Computed values

LaTeI (No. 59) | r2SCAN+rVV10 | mean atomic volume: 43.0 Å3/atom
KHg2RuCl8 (No. 2) | r2SCAN+rVV10 | mean atomic volume: 26.9 Å3/atom
weberite-type Ag2NiCrF7 | r2SCAN+U | mean atomic volume: 13.0 Å3/atom
Ag6AuBi (P4/mmm) | r²SCAN | mean atomic volume: 18.9 Å3/atom
TlCeCuS3 (No. 63) | r²SCAN | mean atomic volume: 24.3 Å3/atom
Ba2CuZn2P3 (No. 194) | r²SCAN | mean atomic volume: 22.6 Å3/atom
C6H6O5S (No. 14) | r2SCAN+rVV10 | mean atomic volume: 10.3 Å3/atom [expt.: volume = 10.99 Å³/atom (294 K, diffraction)]
RbTlMnCl4 (P21/m) | r2SCAN+U+rVV10 | mean atomic volume: 29.6 Å3/atom
BiCrCl6 (C2) | r2SCAN+U+rVV10 | mean atomic volume: 26.6 Å3/atom
C14H19NO3S (No. 2) | r2SCAN+rVV10 | mean atomic volume: 8.2 Å3/atom
francium bromide (No. 225) | r2SCAN+rVV10 | mean atomic volume: 50.0 Å3/atom
CaIrO3-type sodium nickel fluoride | r2SCAN+U | mean atomic volume: 11.0 Å3/atom [expt.: volume = 11.26 Å³/atom (293 K, diffraction)]
V2Pd9Pt (No. 123) | r²SCAN | mean atomic volume: 14.7 Å3/atom
Sr2PdZn2 (C2/m) | r²SCAN | mean atomic volume: 26.1 Å3/atom
C8H16BaN4O9S2 (No. 2) | r2SCAN+rVV10 | mean atomic volume: 9.8 Å3/atom
GaTi2Te4 (No. 12) | r2SCAN+rVV10 | mean atomic volume: 26.9 Å3/atom